First-principles data

Within PBE, Ge3N2P2 (space group Pm) ((001)-plane biaxial strain: -2%) is found to have an a-axis lattice constant of 7.730 Å, a b of 3.207 Å, a cell length c of 9.409 Å, a density ρ of 4.509 g cm⁻³, an average nearest-neighbor distance of 2.018 Å and a smallest first-neighbour distance of phosphorus of 2.215 Å.
Within PBE+D3(BJ), WReTe4 (space group P2_1/m) (at 6 gigapascals) is found to have an a-axis lattice constant of 6.183 Å, a b of 3.389 Å, a cell length c of 12.88 Å, a density ρ of 10.90 g cm⁻³, an average nearest-neighbor distance of 2.686 Å and an average of the 3 shortest interatomic distances from the Te site of 2.711 Å.
Within PBE+D3(BJ), TaMoS4 (space group P-6m2) ((0001)-plane biaxial strain: -1.5%) is found to have an a-axis lattice constant of 3.179 Å, a cell length c of 12.04 Å, a density ρ of 6.384 g cm⁻³, an average nearest-neighbor distance of 2.422 Å, a smallest first-neighbour distance of tantalum of 2.441 Å and a distance from tantalum to the furthest atom in its first coordination sphere of 2.441 Å.
MnFe2Ni9 (space group P-3m1) ((0001)-plane biaxial strain: +4.5%) was studied in PBE, where its a-axis lattice constant equals 5.248 Å, its cell length c equals 6.001 Å, its density ρ equals 8.060 g cm⁻³, its average nearest-neighbor distance equals 2.497 Å, its smallest first-neighbour distance of iron equals 2.496 Å and its distance from iron to the furthest atom in its first coordination sphere equals 2.624 Å.
rock-salt HfN (space group Fm-3m) (at 4.5 GPa) was studied in PBE, where its a-axis lattice constant equals 4.519 Å, its density ρ equals 13.86 g cm⁻³, its average nearest-neighbor distance equals 2.259 Å, its smallest first-neighbour distance of nitrogen equals 2.259 Å, its distance from nitrogen to the furthest atom in its first coordination sphere equals 2.259 Å and its ΔV/V0 equals -1.617 %. In experiments on HfN (cubic, Fm-3m) at ambient pressure, the density is 13.9 g/cm³. In experiments on HfN (fcc, Fm-3m) at ambient pressure, a = 4.52 Å.
LaYO3 (space group P3m1) was studied in PBEsol, where its a-axis lattice constant equals 3.779 Å, its cell length c equals 5.913 Å, its density ρ equals 6.263 g cm⁻³, its average nearest-neighbor distance equals 2.305 Å, its smallest first-neighbour distance of yttrium equals 2.196 Å and its distance from yttrium to the furthest atom in its first coordination sphere equals 2.225 Å.
Within PBEsol, BaSrNbTiO6 (space group P4mm) ((001)-plane biaxial strain: +2.4%) is found to have an a-axis lattice constant of 4.097 Å, a cell length c of 7.888 Å, a density ρ of 5.790 g cm⁻³, an average nearest-neighbor distance of 2.156 Å, a smallest first-neighbour distance of oxygen of 1.932 Å and a distance from oxygen to the furthest atom in its first coordination sphere of 2.049 Å.
Within PBE, scheelite CaWO4 ((001)-plane biaxial strain: -2%) is found to have an a-axis lattice constant of 5.190 Å, a cell length c of 11.68 Å, a density ρ of 6.081 g cm⁻³, an average nearest-neighbor distance of 1.902 Å, a smallest first-neighbour distance of oxygen of 1.796 Å and a distance from oxygen to the furthest atom in its first coordination sphere of 1.796 Å. When unstrained CaWO4 (I41/a) is measured, a = 5.243, c = 11.374 Å (diffraction). When unstrained CaWO4 (scheelite, I41/a) is measured, the density is 6.06 g/cm³ (298 K).
NbVCSn (space group P3m1) (at 12 gigapascals) was studied in PBE, where its a-axis lattice constant equals 3.114 Å, its cell length c equals 15.26 Å, its density ρ equals 7.117 g cm⁻³, its average nearest-neighbor distance equals 2.203 Å and its average first-shell bond length around the Nb site equals 2.611 Å.
Within PBEsol, Hg4S2SeTe (space group P1) (Cm ordering, 54% unlike pairs) is found to have an a-axis lattice constant of 4.316 Å, a b of 7.483 Å, a cell length c of 7.484 Å, a density ρ of 7.817 g cm⁻³ and an average nearest-neighbor distance of 2.591 Å.
Within rev-vdW-DF2, WMo3Te8 (space group P-6m2) (+2.4% biaxial strain in the (0001) plane) is found to have an a-axis lattice constant of 3.619 Å, a cell length c of 27.80 Å, a density ρ of 7.859 g cm⁻³, an average nearest-neighbor distance of 2.749 Å, a smallest first-neighbour distance of tungsten of 2.752 Å and a distance from tungsten to the furthest atom in its first coordination sphere of 2.752 Å.
Within r²SCAN, B1 PbS (at 1.5 gigapascals) is found to have an a-axis lattice constant of 5.926 Å, a density ρ of 7.637 g cm⁻³, an average nearest-neighbor distance of 2.963 Å, a smallest first-neighbour distance of lead of 2.963 Å, a distance from lead to the furthest atom in its first coordination sphere of 2.963 Å and a ΔV/V0 of -2.429 %. Measurements on PbS (cubic, Fm-3m) at ambient pressure find a density of 7.5 g/cm³. Measurements on PbS (galena, Fm-3m) at ambient pressure find a = 5.936 Å.